First-principles data

Nb2Te2Se (space group C2/m) by r2SCAN → bulk modulus 51 GPa
Nb2Be3Si (space group Fmmm, no. 69) by LAK → density 5.38 g/cm³, states at Fermi level 0.20 per eV per atom
magnesium orthotellurate (Mg3TeO6) (space group R-3, no. 148) by r2SCAN → bulk modulus 137 GPa
Fe3NiSi (space group P213, no. 198) by r2SCAN → lowest plasma frequency of any direction 2.76 eV, highest plasma frequency of any direction 2.76 eV, plasma frequency along a 2.76 eV, plasma frequency along b 2.76 eV, plasma frequency along c 2.76 eV, root-mean-square Fermi velocity 2.19 10⁵ m/s
CrMn2AlB4 (space group Pmmm, no. 47), (103) slab by r2SCAN → surface energy 1.95 J/m²
Ca3AsN (space group Pnma) by r2SCAN → shear modulus 50 GPa, Young's modulus 119 GPa
Ti4In2ON (space group P-3m1), (10-11) surface by RPBE (remark: on (10−11), next to Ti) → barrier to splitting adsorbed H2O in RPBE 0.30 eV, transition-state energy for splitting H2O in RPBE -0.20 eV, energy of H2O's fragments side by side in RPBE -1.87 eV
Ni2NbIn (space group Fm-3m, no. 225), (331) slab, no spin by r2SCAN → surface energy 1.86 J/m²
La3GaO6 (space group Cmc21, no. 36) by r2SCAN → static permittivity 17.2
La3AsO (space group Pm-3m, no. 221) by r²SCAN+rVV10 → bulk modulus 85 GPa
Zr3SnO8 (space group P-1, no. 2) by HSE06 → calculated band gap 4.89 eV
ErCoGa (space group Pnma, no. 62), hydrogen interstitial by r2SCAN (remark: 4f moments left out) → binding energy of one added H atom 0.24 eV, volume that one added H atom takes up 0.4 Å³, change of the cell's net moment with one H atom added 0.22 μB
MnIr2 (space group I41/amd, no. 141) by r2SCAN → bulk modulus 260 GPa
CaScPd2 (space group P4/mmm, no. 123) by r2SCAN → density 6.27 g/cm³, energy above competing phases -7 meV/atom, cohesive energy 4.39 eV/atom, states at Fermi level 0.53 per eV per atom
SrLaFeO4 (space group I4mm) by HSE06 → energy of formation -2.75 eV per atom
arsenopyrite-type rhodium diantimonide by r2SCAN → volume 22.2 Å³ per atom [measured: volume 21.58 Å³/atom (diffraction)]
SnGeO4 (space group P-421m) by r²SCAN+rVV10 → bulk modulus 230 GPa
Al8Si (space group I4/mmm, no. 139) by r2SCAN → net moment 0.00 μB per atom
Ca2ScNbO6 (space group P21/c) by r2SCAN → shear modulus 96 GPa, Young's modulus 241 GPa
Ag3SbO4 (space group P-43n) by r2SCAN → net moment 0.00 μB per atom
ordered Cd0.8Zn0.2S (space group R3m, no. 160) by HSE06 → energy of formation -0.79 eV per atom
thortveitite-type dimagnesium diphosphate by HSE06 → calculated least direct gap 7.80 eV
ScPdGa (space group Pnma, no. 62), (201) slab by PBEsol → work function 3.75 eV
vulcanite cupric telluride (space group Pmmn, no. 59) by r²SCAN+rVV10 → net moment 0.00 μB per atom